DFT results

Formula; Symmetry; observed; Functional; Remark; Volume [Å³ per atom]
Pb3ZnSTe2Se; #6; -; r²SCAN; -; 31.2
SrWO4; #13; -; GGA-PBEsol; -; 13.7
Ti8In; #139; -; r2SCAN+rVV10; -; 17.6
Hf3C2; #166; -; GGA-PBEsol; -; 14.6
SrNiS2O; #63; -; GGA-PBEsol; -; 16.5
Zr2Ag2InSn3; Fmmm; -; r²SCAN; -; 21.2
Y2Ni2Sn; #71; -; GGA-PBEsol; -; 19.3
AgAlSe2; #115; AgAlSe2 (I-42d): volume = 23.83 Å³/atom (diffraction); LDA; -; 23.4
NaMn3O6; #12; -; MACE-MPA-0 (machine-learned potential); -; 13.0
Sc2LiAlGa; #26; -; GAM; doubtful: it relaxed to a cell whose proportions differ from the given one's by over 8%; 19.1
Hf3Pt2NiAl3; #189; -; BLYP; -; 17.6
Ga5Al2N5AsP; #8; -; PET-MAD-S 1.6 (machine-learned potential); -; 13.5
TiVC; #122; -; MACE-MPA-0 (machine-learned potential); -; 12.0
LiI; Fm-3m; volume = 27.00 Å³/atom (diffraction); PET-MAD-S 1.6 (machine-learned potential); -; 26.8
B3P2As; #156; -; PET-OMat-S (machine-learned potential); -; 12.5
Y2PdGa2; #12; -; GGA-PBEsol; -; 20.8
Hg6TeSSe4; #8; -; HSE; -; 29.9
Al2WO6; #162; -; r²SCAN; -; 9.3
Mn4Pt2CuAg; #21; -; r2SCAN+rVV10; not the ground state; 14.7
Cu3Sc2AlSiSe8; #81; -; r²SCAN; -; 23.9
ordered AgSe0.5S1.5; #9; -; HSE; -; 23.2
ZrWS3Se; #6; -; rev-vdW-DF2; -; 20.2
PbBi2O6; #162; -; SCAN; -; 16.0
Sc3Mn2IrSn3; #38; -; GGA-PBEsol; -; 18.9
V2CS2; #164; -; r2SCAN+D3(BJ); -; 13.4
MgZnGaPN4; #7; -; GGA-PBEsol; -; 10.8
AgC4N3; #46; -; rVV10; -; 15.4
Ca2Ni2GaC; #71; -; GGA-PBEsol; -; 17.5
Ga2AlInP3As; #8; -; GGA-PBEsol; -; 22.0
Co4Al3SiGe4; I-42m; -; vdW-DF3-opt2; -; 14.4
CoGe; Pnma; -; GGA-PBEsol; -; 12.7
Nb5Mo4Co; #123; -; GGA-PBEsol; -; 15.9